DFT results

Compound	Symmetry	Case	Theory	Remark	Result	lab value
Li2NbVF6	R3	+3.38% shear strain between [0001] and [11-20]	LDA	doubtful	electron band mass 2.16 m0	-
Cd4S2SeTe	-	2D sheet	PBE	doubtful	work function Φ 4.58 eV	-
defect chalcopyrite HgGa2S4	I-4	+1% uniaxial strain along [001]	PBEsol	-	average transverse strain -0.383 %	-
pyrite-type palladium diselenide	-	+1.6% biaxial (111) strain at constant perpendicular cell length	r2SCAN+rVV10	-	computed band gap 0.00 eV	unstrained PdSe2 (Pbca): band gap 0.4 eV (powder, resistivity)
SmLaRh2Pt2	Imm2, No. 44	-	MACE-MPA-0 (machine-learned potential)	-	mean atomic volume 19.4 A^3/atom	-
Al10P8SbAs	Pm	-	LDA	doubtful: it includes the strain energy of another functional's geometry	formation energy -0.51 eV/atom	-
tantalum(IV) carbide	R3m, No. 160	-	LDA	doubtful: it includes the strain energy of another functional's geometry	formation energy 0.10 eV/atom	TaC (NaCl type, Fm-3m): formation enthalpy -34.2 kcal/mol (298 K)
Sc2InAlO6	R3, No. 146	-	SevenNet-0 (machine-learned potential)	-	elastic modulus C44 72.35 GPa; ν_VRH 0.315; longitudinal sound velocity vl (polycrystalline) 7.526 km/s; polycrystalline shear wave velocity 3.912 km/s; Debye temperature ΘD from the average sound velocity 579.1 K	-
PbSiO4	I41md, No. 109	-	PBE+D3(BJ)	-	formation energy -1.51 eV/atom	-
Cu2In2S3Se	C2, No. 5	-1.5% equibiaxial strain in (001)	SevenNet-l3i5 (machine-learned potential)	-	E_strain 2.482 meV/atom; mean in-plane normal stress in the tension-positive convention -1.176 GPa	-
AlSbNP	P3m1, No. 156	-	r²SCAN	-	computed band gap 0.00 eV	-
WMo3Se2Te6	P3m1, No. 156	-0.75% uniaxial deformation along [0001]	HSE06@PBE	-	computed lowest direct bandgap 1.340 eV	-